Cr₁₁Si₅ [Pm3̄m] was studied in r²SCAN (remark: doubtful), where its formation energy equals -0.1 eV atom⁻¹.
Ag₇Cu [C2/m] was studied in EAM (force field), where its Hill shear modulus equals 30.85 GPa, its E_VRH equals 84.62 GPa, its total-energy difference E − E_P4/mmm equals 5.85 meV/atom, its polycrystalline Poisson's ratio ν (Hill average) equals 0.371, its longitudinal acoustic velocity (polycrystalline average) equals 3.822 km/s and its vt (polycrystal) equals 1.730 km/s.
BaPb₄Se₅ [Immm] was studied in HSE06, where its formation energy equals -0.9 eV atom⁻¹.
Pb2Ge3 [R3m] was studied in PBEsol, where its electronic density of states near the Fermi level (within about 0.2 eV) equals 0.170 states/eV per atom.
FeGa [Pm3̄m] (constrained to the AgGa lattice) was studied in GAM, where its electronic density of states near the Fermi level (within about 0.2 eV) equals 1.511 states/eV per atom, its Fermi velocity averaged over the Fermi surface equals 2.856 10⁵ m/s, its spin polarization P close to the Fermi level equals -74.02 % and its maximum atom-resolved spin moment equals 3.076 Bohr magnetons.
Within HSE06, CsAlS₂ [C2/c] (-2.25% uniaxial strain parallel to [010]) is found to have a volume per atom of 32 Å³ per atom.
Pd₃Pt₂Fe₃ [R3̄m] was studied in r²SCAN (remark: not the ground state), where its electronic density of states near the Fermi level (within about 0.2 eV) equals 0.610 states/eV per atom, its spin polarization P close to the Fermi level equals -55.32 % and its maximum atom-resolved spin moment equals 3.345 Bohr magnetons.
When unstrained GaSb (sphalerite, F-43m) is measured, the band gap is 0.7 eV. Within HSE06, GaSb [P2/m] (constrained to the GaBi lattice) is found to have a calculated band gap of 0.0 eV.
MgAl₂SiO₆ [R3̄] was studied in MACE-MPA-0 (machine-learned potential), where its volume per atom equals 9 Å³ per atom.
Sc₂Co₄SnGe [P4/nmm] was studied in r2SCAN+rVV10, where its magnetic moment equals 0.3 μB/atom.
Within optB88-vdW, NaBrF₆ [R3̄m] is found to have a hole effective mass (harmonic mean over directions) of 3.748 m0, a C11 of 55.76 GPa, a C12 of 24.80 GPa, a C13 of 13.90 GPa and a C33 of 63.84 GPa.
ZrCoGe [P6₃/mmc] was studied in MACE-MPA-0 (machine-learned potential), where its formation energy equals -0.6 eV atom⁻¹.
C₆H₁₄N₄O₄Te₂ [P1̄] (at p = 1 GPa) was studied in DD-RSH-CAM, where its calculated min. direct gap equals 3.892 eV.
Within PBEsol, BaLaTi₂N₅ [P4/mmm] is found to have an electronic density of states near the Fermi level (within about 0.2 eV) of 0.606 states/eV per atom.
Within HSE06, cubic Pb₂ScNbO₆ is found to have a volume per atom of 13 Å³ per atom.
FeIr₆Cu [P4/mmm] (-3.6% uniaxial strain parallel to [110]) was studied in HSE12s, where its calculated band gap equals 0.0 eV.
Within r²SCAN, ZnMn₂CrO₆ [R3] is found to have a volume per atom of 10 Å³ per atom.
Measurements on TiC (Fm-3m) find a volume of 10.13 Å³/atom (diffraction). B3 TiC was studied in r²SCAN, where its volume per atom equals 13 Å³ per atom.
LiH₃O₂ [C2/m] (+0.75% isotropic strain within the (001) plane) was studied in r2SCAN+D4, where its hole effective mass (harmonic mean over directions) equals 3.421 m0.
In the lab, In2S3 (beta, tetragonal, I41/amd) shows a band gap of 2.0 eV (single crystal, optical absorption). Within rSCAN, In₂S₃ [R3̄c] is found to have a calculated band gap of 1.0 eV.
FeRh₅Ni₂ [I4/mmm] was studied in PET-OMat-S (machine-learned potential), where its formation energy equals 0.0 eV atom⁻¹.
CaAgZnSi2 [F222] (F222 order) was studied in SevenNet-l3i5 (machine-learned potential), where its volume per atom equals 19 Å³ per atom.
Within LDA, Cd₈S₆TeSe [Pm] is found to have a calculated min. direct gap of 0.631 eV.
Experimentally, LiBi4Nb3O14 (C2/c) has a = 13.035, b = 7.647, c = 12.217 Å (diffraction, on the paper's own axes). Within r²SCAN, LiBi₄Nb₃O₁₄ [C2/c] is found to have an a-axis lattice constant of 13.08 angstrom, a lattice parameter b of 7.698 angstrom, a unit cell dimension c of 12.19 angstrom, a density of 7.438 g cm⁻³, a mean nearest-neighbor separation of 1.988 angstrom and a lattice angle β of the conventional cell of 101.7 deg.